the RPA on formation and cohesion (on r2SCAN's orbitals) gives orthorhombic Bi1 La1 Sn1 (space group Cmcm) (remark: from white Sn) a formation energy E_f at the RPA level of -0.82 eV atom⁻¹. r2SCAN+rVV10 predicts that monoclinic ordered ZrSe1.5S1.5 (space group Pm) has an atomic volume of 23 Å^3/atom. r2SCAN predicts that NiSbO4 (space group I41md) has a theoretical band gap Eg of 0.0 eV. r2SCAN gives tetragonal ordered In0.75Al0.25P (space group I-42m) a modulus of rigidity (G) of 38 GPa and a Young modulus of 97 GPa. r2SCAN gives Ag2BeSnTe4 (space group I-42m) an atomic volume of 30 Å^3/atom. r2SCAN predicts that hexagonal B1 Be1 Ta1 (space group P-6m2) has a modulus of rigidity (G) of 239.6 GPa and a Young modulus of 547 GPa. r2SCAN predicts that the tetragonal Ba1 Ca1 Co1 N2(1 1 0) surface (space group P4/nmm) has a γ_surf of 0.4 J m⁻². r2SCAN+rVV10 predicts that Li2HfSe3 (space group C2/m) has an atomic volume of 20 Å^3/atom. r2SCAN predicts that monoclinic Ca1 Te4 Y2 (space group P2/m) has a net magnetization of 0.0 μ_B/atom. r2SCAN gives tetragonal Ac2 Co2 O3 Se2 (space group I4/mmm) a net magnetization of 0.0 μ_B/atom. r2SCAN+U gives the (201) surface of BiFeO3 (space group P4mm) a γ_surf of 0.9 J m⁻². r2SCAN gives the (11-20) surface of Ti3Se4 (space group P63/m) a γ_surf of 0.6 J m⁻². r2SCAN gives tetragonal Be2 Co1 Fe1 (space group P4/mmm) a calculated density of 6.11 g/cm3, an energy above the convex hull of competing phases of 59 meV/atom, an atomization energy per atom of 4.41 eV atom⁻¹ and a density of states at the Fermi level of 0.53 per eV per atom. r2SCAN+rVV10 predicts that Ca5Ga2Sb6 (space group Pbam) has a calculated density of 4.76 g/cm3, an energy above the convex hull of competing phases of -14 meV/atom and an atomization energy per atom of 3.53 eV atom⁻¹. Measurements on it find a density of 4.7 g/cm³ (orthorhombic, from X-ray cell). a learned potential, quasi-harmonic to first order, on a structure that the potential relaxed and DFT didn't predicts that hexagonal LiSrPO4 (lithium strontium orthophosphate) (space group P61) has an αc (300 K, MLIP) of 11.5 ×10⁻⁶ K⁻¹. r2SCAN+rVV10 gives monoclinic Nb1 Te8 Ti4 (space group C2/m) a modulus of rigidity (G) of 31 GPa and a Young modulus of 77 GPa. rev-vdW-DF2 predicts that tetragonal AuCl (gold monochloride) (space group I41/amd) has a formation energy from the elements of -0.3 eV atom⁻¹. Measurements on it find a formation enthalpy of -34.7 kJ/mol, or -0.18 eV/atom (298.15 K). r2SCAN gives the (1 1 1) face of orthorhombic LiH2AsO4 (lithium dihydrogen arsenate) (space group Pna21) a γ_surf of 0.4 J m⁻². r2SCAN predicts that α-cesium fluorosulfinate (space group Pnma) has an atomic volume of 21 Å^3/atom. r2SCAN predicts that rock-salt lead sulphide has an atomic volume of 27 Å^3/atom. Experimentally, it has a volume of 26.06 Å³/atom (250 K, diffraction). r2SCAN predicts that rhombohedral Cu4 P10 Sn1 (space group R3m) has a modulus of rigidity (G) of 59 GPa and a Young modulus of 136 GPa. vdW-DF-cx predicts that NdCI (space group C2/m) has a formation energy from the elements of -0.9 eV atom⁻¹. r2SCAN with spin-orbit coupling in second variation predicts that tetragonal Ge2 Mn2 Y1 (space group I4/mmm) has a r2SCAN orbital moment on the atom with the largest magnetic moment of 0.006 μB. r2SCAN gives monoclinic Ge3 Ir1 Y3 (space group C2/m) a B0 of 100 GPa. r2SCAN gives the orthorhombic Bi1 Zr5(1 0 0) surface (space group Cmmm) a γ_surf of 1.4 J m⁻². r2SCAN predicts that Sc3SbTe3 (space group Pm-3m) has an atomic volume of 28 Å^3/atom. r2SCAN+rVV10 predicts that triclinic C4 F6 O4 Ru1 (space group P-1) has a calculated density of 2.98 g/cm3, an energy above the convex hull of competing phases of 134 meV/atom and an atomization energy per atom of 5.05 eV atom⁻¹. r2SCAN gives tetragonal Cu1 Ti1 V1 (space group P4/nmm) an atomic volume of 14 Å^3/atom. r2SCAN gives tetragonal Cd1 Ge1 In2 N4 (space group I-42m) a B0 of 150 GPa. r2SCAN predicts that the rhombohedral Hf6 In1 N1(0001) surface (space group R-3) has an electron work function of 4.3 eV. r2SCAN+rVV10 predicts that the rhombohedral S3 Sb8(01-15) surface (space group R-3m) has a γ_surf of 0.5 J m⁻². r2SCAN gives cubic In1 Pd1 Ti6 (space group Pm-3) a calculated density of 6.20 g/cm3, an energy above the convex hull of competing phases of 26 meV/atom, an atomization energy per atom of 4.56 eV atom⁻¹ and a density of states at the Fermi level of 1.05 per eV per atom.